| Compound | Space group | System | Functional | Result | measured |
|---|---|---|---|---|---|
| TiNb2AlB8 | P6/mmm | - | DFT (r2SCAN) | theoretical density 5.41 g/cm³; signed distance to the hull of all other phases (positive above) 22 meV per atom; E_coh per atom 6.54 eV per atom; density of states at the Fermi level 0.21 per eV per atom | - |
| La3AuN | Pnma | - | r²SCAN+rVV10 | theoretical E_gap 0.00 eV | - |
| PoO2 | Fm-3m | compare: elements | DFT-PBEsol | PBEsol equilibrium volume 13.47 Å^3/atom; energy of formation ΔEf (GGA-PBEsol) -1.077 eV per atom | volume = 14.93 Å³/atom (diffraction), formation enthalpy = -60 kcal/mol (298 K) |
| orthorhombic Gd2TiO5 | - | (210) facet | r²SCAN+U | H adsorption energy at an anion site 0.63 eV | - |
| In3AsTe3 | Cm | - | HSEsol | theoretical smallest direct gap 0.43 eV; theoretical density 5.80 g/cm³; signed distance to the hull of all other phases (positive above) 9 meV per atom | - |
| RbAlTi3O8 | Cm | - | DFT (r2SCAN) | elastic shear modulus 65 GPa; Young's modulus 171 GPa | - |
| Cu3AsSe4 | I-42m | - | r²SCAN+rVV10 | magnetic moment 0.00 μB per atom | - |
| Ni5B2 | C2/c | - | DFT-PBEsol | ΔHf -0.32 eV per atom | - |
| Ca6Ge2O | P21/c | - | DFT (r2SCAN) | magnetic moment 0.00 μB per atom | - |
| K2HgSnSe4 | I-42m | (110) facet, atoms: as cut | HSE06, as a correction to r²SCAN+rVV10 | IP (HSE06) 3.38 eV; HSE06 electron affinity 0.87 eV | - |
| Ti6CN2 | P42/mnm | Ca in dilute solid solution | DFT (r2SCAN) | Ca solution energy E_sol 3.15 eV; ΔH_sol(Ca) at saturation 3.15 eV; misfit volume of Ca 9.5 Å3 | - |
| IrZn | P-6m2 | (10-11) facet | DFT (r2SCAN) | surface energy per unit area 2.07 J m⁻² | - |
| Sr2ZnMoO6 | I4/m | - | r²SCAN+rVV10 | theoretical density 5.84 g/cm³; signed distance to the hull of all other phases (positive above) -13 meV per atom; E_coh per atom 5.50 eV per atom | - |
| Hf2CoCuSn2 | P-4m2 | - | DFT (r2SCAN) | magnetic moment 0.00 μB per atom | - |
| TiCuGa2 | P4/mmm | (111) facet | DFT (r2SCAN) | surface energy per unit area 1.67 J m⁻² | - |
| Nd5GaBi3 | P63/mcm | (10-10) facet | r²SCAN+rVV10 | surface energy per unit area 0.91 J m⁻² | - |
| TbNi2GeP | I4mm | - | DFT (r2SCAN) | ΔHf -0.93 eV per atom | - |
| MgNiSi2O6 | C2/c | - | DFT (r2SCAN) | average volume per atom 10.0 Å^3/atom | - |
| CdZnGe2P4 | I-4 | - | r²SCAN+rVV10 | ΔHf -0.21 eV per atom | - |
| β-divanadium nitride | P-31m | Pd in dilute solid solution | DFT (r2SCAN) | Pd solution energy E_sol 2.43 eV; ΔH_sol(Pd) at saturation 2.62 eV; misfit volume of Pd 3.9 Å3 | - |
| barium cuprate (BaCuO2) | Cmcm | - | DFT (r2SCAN) | average volume per atom 16.5 Å^3/atom | - |
| orthorhombic palladium disulfide | - | scheme: MBD-FI, parts: layers | HSE06+TS (on r²SCAN+rVV10's structures) | HSE06+TS exfoliation energy 20.3 meV Å⁻² | - |
| Bi3SbTe2 | P-3m1 | - | r²SCAN+rVV10 | elastic shear modulus 21 GPa; Young's modulus 52 GPa | - |
| Mg2Pd5Sn | Pbam | (041) facet | DFT (r2SCAN) | surface energy per unit area 1.31 J m⁻² | - |